α2-Ti3Al; r²SCAN+SOC (remark: doubtful: it includes the strain energy of another functional's geometry); energy of formation -0.31 eV per atom [measured: formation enthalpy -101.2 kJ/mol (from fcc Al and alpha-Ti)]
Nb1 Ni1 Ru1 Si2 in I-4m2, no. 119; LDA; energy of formation -0.54 eV per atom
Cs1 K2 P1 in Fm-3m, no. 225; AM05; energy of formation -0.27 eV per atom
NaSnSi in P4/nmm; PET-MAD-S 1.6 (machine-learned potential); energy of formation 0.12 eV per atom
Ag1 Ru3 in P4/mmm, no. 123; r2SCAN; energy of formation 0.38 eV per atom
LaRh3B2 in P6/mmm; r2SCAN; energy of formation -0.72 eV per atom
Ba3PbF8 in Pm-3m; PBEsol; energy of formation -3.53 eV per atom
wurtzite ZnTe in P6_3mc, no. 186; PET-OMat-S (machine-learned potential); energy of formation -0.47 eV per atom [measured: ZnTe (F-43m): formation enthalpy -28.1 kcal/mol (298 K)]
Au3 Cs1 Se2 in P-3m1, no. 164; PET-OMAD-S (machine-learned potential) (remark: doubtful: it relaxed to a cell whose proportions differ from the given one's by over 8%); energy of formation -0.39 eV per atom
Cu1 In1 Ti2 in I4/mmm, no. 139; PBE (remark: doubtful: it includes the strain energy of another functional's geometry); energy of formation -0.07 eV per atom
δ-TiN; r2SCAN; energy of formation -1.95 eV per atom [measured: formation enthalpy -338 kJ/mol (cubic, 298 K)]
B1 La1 N1 Ni1 in P4/nmm, no. 129; PBE; energy of formation -0.96 eV per atom
TiWC in R3m; PW91; energy of formation -0.42 eV per atom
Cu1 Ni1 in I4_1/amd, no. 141; PBE (remark: doubtful: it includes the strain energy of another functional's geometry); energy of formation 0.05 eV per atom
C2 Mo1 Nb1 Ta1 in R3m, no. 160; PET-OMat-S (machine-learned potential); energy of formation -0.46 eV per atom
B2 N1 P1 in P3m1, no. 156; PBEsol; energy of formation -0.34 eV per atom
N2 Nb1 Ta1 in P-3m1, no. 164; PBEsol; energy of formation -1.29 eV per atom
Au1 In1 Pd1 Sb1 in P3m1, no. 156; r2SCAN; energy of formation -0.35 eV per atom
Se1 Zn1 in P6_3/mmc, no. 194; PW91; energy of formation -0.41 eV per atom [measured: Se1 Zn1 (F-43m): formation enthalpy -163 kJ/mol]
WAlN2 in P3m1; r2SCAN; energy of formation -0.73 eV per atom
β-BeO; PBE+D3(BJ); energy of formation -2.77 eV per atom [measured: BeO (hexagonal, P63mc): formation enthalpy -610.9 kJ/mol (293 K)]
Cd4Te3S in Cm; PBEsol; energy of formation -0.41 eV per atom
Hf1 N3 Zr2 in P-3m1, no. 164; r2SCAN; energy of formation -1.93 eV per atom
As1 In2 P1 in R-3m, no. 166; PBE; energy of formation -0.03 eV per atom
Au2 Sc1 in I4/mmm, no. 139; r2SCAN (remark: doubtful: it includes the strain energy of another functional's geometry); energy of formation -0.88 eV per atom [measured: formation enthalpy -250.2 kJ/mol, or -0.8644 eV/atom (high-temperature direct synthesis calorimetry)]
W3Mo in Pm-3m; r2SCAN; energy of formation 0.55 eV per atom
Ga2 Ge1 Mg1 N4 in I-4, no. 82; vdW-DF-cx; energy of formation -0.77 eV per atom
N3 Ti1 V1 Zr1 in I4mm, no. 107; PET-OMAD-S (machine-learned potential); energy of formation -1.63 eV per atom
Se2 Ti1 in Pbcn, no. 60; r2SCAN; energy of formation -1.19 eV per atom
Co1 Cu1 Mo1 Rh1 in I-4m2, no. 119; PBE (remark: doubtful: it includes the strain energy of another functional's geometry); energy of formation 0.09 eV per atom
Ag1 Ru2 Ti1 in I-4m2, no. 119; PET-OMat-S (machine-learned potential); energy of formation 0.07 eV per atom
2H-SiGe; MACE-MPA-0 (machine-learned potential); energy of formation 0.03 eV per atom